Computed values

| Compound | Symmetry | Case | Method | Remark | Result | measured |
|---|---|---|---|---|---|---|
| La2NiAlO6 | C2/m | - | RPBE | - | highest spin magnetic moment among all atomic sites 0.797 μB | - |
| Co$_{6}$Fe$_{6}$LaB$_{6}$ | R$\bar{3}$m | - | DFT-PBE | - | cell parameter a 9.490 Å; cell parameter along the c axis 7.467 Å | - |
| ordered CdTe$_{0.25}$S$_{0.75}$ | P$\bar{4}$3m | +2.4% uniaxial strain parallel to [111] | Stillinger-Weber (force field) | - | ΔE vs. the undeformed cell 4.465 meV/atom; applied uniaxial stress (σ > 0 for tension) 2.215 GPa | - |
| NiCuAl2 | P4/mmm | - | MACE-MPA-0 (machine-learned potential) | - | formation energy per atom -0.43 eV per atom | - |
| γ′-AlPt$_{3}$ | - | - | DFT-PBEsol | - | average volume per atom 14.5 Å3/atom | - |
| Pb$_{6}$S$_{5}$Se | C2/m | - | DFT-r2SCAN | doubtful | directionally averaged hole effective mass (harmonic mean) 0.148 m_e | - |
| rock-salt YSb | - | - | DFT-r2SCAN | - | average volume per atom 30.0 Å3/atom | volume 29.28 Å³/atom (diffraction) |
| HgZnAsBr | R3m | - | PET-OMAD-S (machine-learned potential) | - | lowest optical-branch frequency at the BZ center (negative for an imaginary mode) 15.18 1/cm | - |
| C | Fd$\bar{3}$m | - | optB86b-vdW | - | bulk modulus K 436 GPa | bulk modulus 440 GPa (diamond) |
| SiO$_{2}$ | C2 | - | B3LYP | - | calculated electronic band gap 7.70 eV | SiO2 (phase not stated): band gap 9.0 eV (indirect) |
| CuAu-ordered GaAs$_{0.5}$Sb$_{0.5}$ | - | +1% uniaxial strain parallel to [001] | DFT-PBE | - | cell parameter a 4.224 Å; cell parameter along the c axis 6.047 Å; crystallographic density D$_{x}$ 5.174 g/cm3; mean nearest-neighbor separation 2.569 Å; minimum first-shell distance around Sb 2.658 Å; distance from Sb to its farthest first-shell neighbor 2.658 Å | - |
| Zn2SSe | P3m1 | - | DFT-PBE | - | lowest optical-branch frequency at the BZ center (negative for an imaginary mode) 44.12 1/cm | - |
| wurtzite AlAs | P6$_{3}$mc | - | DFT-PBE | - | elastic modulus C$_{33}$ 141.2 GPa; elastic modulus C$_{44}$ 31.76 GPa | - |
| BiCuTi | P6$_{3}$/mmc | - | DFT-PBEsol | - | average DOS within approximately ±0.2 eV of the Fermi level 0.956 states/eV per atom; spin polarization around the Fermi energy 5.67 %; highest spin magnetic moment among all atomic sites 0.599 μB | - |
| Li4Cl3Br | C2/m | -1.5% biaxial strain in the (001) plane | HSE06@PBE | - | calculated electronic band gap 6.84 eV | - |
| RuFeCr$_{2}$N | P4/mmm | - | DFT-PBE | - | elastic modulus C$_{33}$ 560.0 GPa; elastic modulus C$_{44}$ 143.7 GPa | - |